Calculated properties

Calculations on AgSbCl4 [C2/m, monoclinic] (+3% biaxial strain in (100), no Poisson relaxation) with PBE0 yield a computed smallest direct gap of 3.461 eV.
In the lab, unstrained SrO (NaCl structure, Fm-3m) shows a smallest direct gap of 5.79 eV (2 K, at X). With GGA-PBEsol, we obtain for SrO [Fm-3m, cubic] (in the unit cell of BaO) a computed smallest direct gap of 2.607 eV.
With HSEsol, we obtain for InGaAsSb [P3m1, trigonal] ([0001], [1-100] shear strain component = +4.5%) a computed smallest direct gap of 0.329 eV.
With r²SCAN, we obtain for Ba3Zr2SnO9 [Cmmm, orthorhombic] a computed smallest direct gap of 4.328 eV.
Calculations on MgCd2HgTe4 [Pm] (+3.38% shear strain between [010] and [100]) with GGA-PBE yield a computed smallest direct gap of 0.645 eV.
Calculations on AlB2P3 [Cmcm, orthorhombic] with GGA-PBEsol yield a computed smallest direct gap of 0.731 eV.
With PBE0@PBE, we obtain for antifluorite K2SnCl6 (-1% [111] uniaxial strain) a computed smallest direct gap of 4.526 eV.
With r2SCAN0, we obtain for Ge6SiO8 [P63mc, hexagonal] (in the unit cell of Sn6SiO8) a computed smallest direct gap of 4.952 eV.
Calculations on Li2TaNbO6 [R3, rhombohedral] with HSE06@PBE yield a computed smallest direct gap of 5.506 eV.
Calculations on SrCaTiSnO6 [Pmmm, orthorhombic] (at p = 2.5 GPa) with GGA-PBEsol yield a computed smallest direct gap of 3.102 eV.
When MgF2 (P42/mnm) is measured, the band gap is 12.4 eV (reflectance). With GW (G₀W₀@PBE), we obtain for fluorite MgF2 a computed smallest direct gap of 10.64 eV.
With GGA-PBE, we obtain for BaPbTi2O6 [I4mm, tetragonal] a computed smallest direct gap of 2.063 eV.
Calculations on KLaHfTiO6 [F-43m] (at 6 GPa) with r2SCAN+rVV10 yield a computed smallest direct gap of 2.909 eV.
With r²SCAN, we obtain for HfSnS4 [P3m1] (+1% biaxial strain in the (0001) plane) a computed smallest direct gap of 2.021 eV.
With HSE06@PBE, we obtain for GaAlSe3 [Cm, monoclinic] a computed smallest direct gap of 1.638 eV.
In experiments on SrTe (Fm-3m), the smallest direct gap is 3.6 eV (optical spectroscopy). Calculations on B1 SrTe with PBEsol0 yield a computed smallest direct gap of 3.854 eV.
With GGA-PBEsol, we obtain for HfZrGe2O8 [I-4] (+1.5% biaxial strain in the (100) plane) a computed smallest direct gap of 4.101 eV.
With GGA-PBEsol, we obtain for Pb2HfZrO6 [P4mm, tetragonal] (under biaxial strain of +0.8% in the (110) plane) a computed smallest direct gap of 2.393 eV.
With HSE06@PBE, we obtain for GeSi3O8 [Fmm2, orthorhombic] a computed smallest direct gap of 6.347 eV.
In experiments on unstrained SiO2 (P42/mnm), the optical gap is 8.75 eV (single crystal, 290 K, optical absorption threshold). With optB86b-vdW, we obtain for cristobalite SiO2 [P41212, tetragonal] (under biaxial strain of +2% in the (110) plane) a computed smallest direct gap of 5.637 eV.
With GGA-PBE, we obtain for SnSiO4 [Cmmm, orthorhombic] (under biaxial strain of +1% in the (001) plane) a computed smallest direct gap of 2.009 eV.
Calculations on BiPSTe2 [R3m] with HSE (remark: doubtful: the gap is so narrow that the bands may be crossed or inverted) yield a computed smallest direct gap of 0.055 eV.
Calculations on Zn8S7Se [P3m1, trigonal] (at p = 5 GPa) with HSE06@PBE yield a computed smallest direct gap of 2.997 eV.
With GGA-PBE, we obtain for Al2CS [R3m] (+1% uniaxial strain along [1-100]) a computed smallest direct gap of 1.764 eV.